Calculated properties

Formula  Symmetry  Functional  P-wave velocity [km/s]  Shear wave velocity [km/s]  Debye temperature (ΘD) [K]  observed
chalcopyrite CuFeS2  -  vdW-DF-cx  4.92  2.14  277  longitudinal speed of sound = 4.72 km/s (tetragonal chalcopyrite, ceramic, 300 K, ultrasonic 5 MHz transducer), transverse speed of sound = 2.536 km/s (tetragonal chalcopyrite, ceramic, 300 K, ultrasonic 5 MHz transducer), Debye temperature = 294 K (chalcopyrite)
AuIn2  Fm-3m, No. 225  r2SCAN+D4  3.19  1.50  176  Debye temperature = 187 K (CaF2 type, calorimetric, from 1.4-4.2 K heat capacity, low-temperature calorimetry)
half-Heusler TiCoSb  F-43m  vdW-DF2  5.29  2.93  368  longitudinal speed of sound = 5.691 km/s (half-Heusler, ceramic), transverse speed of sound = 3.23 km/s (half-Heusler, ceramic), Debye temperature = 417 K (half-Heusler, from elastic constants, sound velocity measurement)
B6P  R-3m  RPBE  13.2  8.58  1349  Debye temperature = 1160 K (boron carbide type, from elastic constants, sound velocities)
C40 VSi2  -  SCAN  9.18  5.79  818  longitudinal speed of sound = 8.757 km/s (ultrasonic), transverse speed of sound = 5.535 km/s (ultrasonic), Debye temperature = 660 K (calorimetric, low-temperature specific heat)
Gd3Ga5O12  Ia-3d, No. 230  optB86b-vdW  6.18  3.37  488  longitudinal speed of sound = 6.4 km/s (garnet, single crystal, 293 K, Hill average of single-crystal constants, adiabatic, ultrasonic pulse), transverse speed of sound = 3.528 km/s (garnet, single crystal, 293 K, Hill average of single-crystal constants, adiabatic, ultrasonic pulse), Debye temperature = 515 K (garnet, from elastic constants)
rhombohedral Sm  -  r2SCAN meta-GGA  2.95  1.74  176  longitudinal speed of sound = 2.875 km/s (293 K), transverse speed of sound = 1.618 km/s (293 K), Debye temperature = 147 K (calorimetric)
rutile CrO2  -  rev-vdW-DF2  9.00  4.84  746  -
w-InN  -  rev-vdW-DF2  5.39  2.79  369  Debye temperature = 660 K (wurtzite, calorimetric, calorimetry)
PtHg2  P4/mmm  r2SCAN+D4  3.12  1.42  166  Debye temperature = 167 K (tetragonal, from recoil-free fraction, two-phase HgPt + Hg2Pt sample, 199Hg Mössbauer spectroscopy)
NaBrO3  P213  vdW-DF-cx  3.96  2.32  309  longitudinal speed of sound = 3.945 km/s (cubic, single crystal, 300 K, Hill average of single-crystal constants, adiabatic, ultrasonic pulse), transverse speed of sound = 2.235 km/s (cubic, single crystal, 298 K, Hill average of single-crystal constants, adiabatic, ultrasonic pulse), Debye temperature = 247 K
rutile NiF2  P42/mnm  BEEF-vdW  5.80  2.97  425  longitudinal speed of sound = 6.147 km/s (rutile, 300 K, isotropic Hill average from single-crystal elastic constants, ultrasonic pulse), transverse speed of sound = 3.088 km/s (rutile, 300 K, isotropic Hill average from single-crystal elastic constants, ultrasonic pulse), Debye temperature = 461.9 K (rutile, 300 K, from elastic constants, from Hill average sound velocities at room temperature, ultrasonic pulse)